## In3 N1 P2 in No. 156
PBEsol results
volume: 21.9 Å³/atom

## TaVNb2O10 in P1, -3% biaxial strain in the (010) plane
PBE results
volume: 13.4 Å³/atom

## Hf2ZrGeO8 in R3m
PBE results
volume: 10.6 Å³/atom

## Au1 Cu6 In1 S4 in No. 148
PET-OMAD-S (machine-learned potential) results
volume: 15.5 Å³/atom

## Nb4AsP3 in C2
PET-OMAD-S (machine-learned potential) results
volume: 16.0 Å³/atom

## delafossite CuGaO2 in R-3m
r2SCAN+SOC results
volume: 10.9 Å³/atom
expt.: volume 11.32 Å³/atom (diffraction)

## C15 CaPt2, at 1.5 GPa
r2SCAN results
volume: 18.6 Å³/atom

## HfSnO4 in Cmmm, +1% uniaxial strain along [100]
PBE results
volume: 12.8 Å³/atom

## MgSnN2 in R3m
PBE+D3 results
volume: 14.2 Å³/atom

## V5P4Br4 in Cm, -1% biaxial strain in the (001) plane
PBE results
volume: 18.6 Å³/atom

## SnCd2Se2Te in P3m1, at 1.5 GPa
SevenNet-0 (machine-learned potential) results
volume: 25.8 Å³/atom

## B2 C1 Lu1 Ni2 in No. 139
PW91 results
volume: 10.6 Å³/atom

## C2 Ge4 Si5 Zr1 in No. 8
r2SCAN results
volume: 18.2 Å³/atom

## Ge3 Si5 in No. 215, -3% biaxial strain in the (110) plane
Tersoff (force field) results
volume: 20.1 Å³/atom

## Ga1 In2 P4 Y1 in No. 25
PBE results
volume: 21.0 Å³/atom

## In1 N2 Sc1 in No. 38
PET-OMat-S (machine-learned potential) results
volume: 12.3 Å³/atom

## Al6 Co2 Cu1 Ni1 Ti2 in No. 25
MACE-MPA-0 (machine-learned potential) results
volume: 13.6 Å³/atom

## Co1 Cu1 Ni1 Sn1 in No. 11, -1.5% uniaxial strain along [001]
MACE-MPA-0 (machine-learned potential) results
volume: 13.2 Å³/atom

## Co1 Ni2 Pt1 Si4 in No. 6
GFN1-xTB (tight binding) results
remark: doubtful: it relaxed to a cell whose proportions differ from the given one's by over 8%
volume: 14.0 Å³/atom

## In1 Te1 in No. 221
PET-MAD-S 1.6 (machine-learned potential) results
volume: 28.5 Å³/atom
expt.: In1 Te1 (Fm-3m): volume 29.22 Å³/atom (diffraction)

## hcp Ag, -2.4% biaxial strain in the (0001) plane
EAM (force field) results
volume: 16.6 Å³/atom
expt.: unstrained Ag (P63/mmc): volume 17.81 Å³/atom (diffraction)

## As1 In1, -2.4% biaxial strain in the (001) plane
LDA results
volume: 26.8 Å³/atom
expt.: unstrained As1 In1 (F-43m): volume 27.79 Å³/atom (diffraction)

## α-Si3N4, -0.8% biaxial strain in the (10-10) plane
PBE results
volume: 10.6 Å³/atom
expt.: unstrained Si3N4 (P31c): volume 10.49 Å³/atom (diffraction)

## cubic Y2O3 in No. 206, -1.2% biaxial strain in the (001) plane
MACE-MPA-0 (machine-learned potential) results
volume: 15.1 Å³/atom
expt.: unstrained Y2O3 (Ia-3): volume 14.91 Å³/atom (diffraction)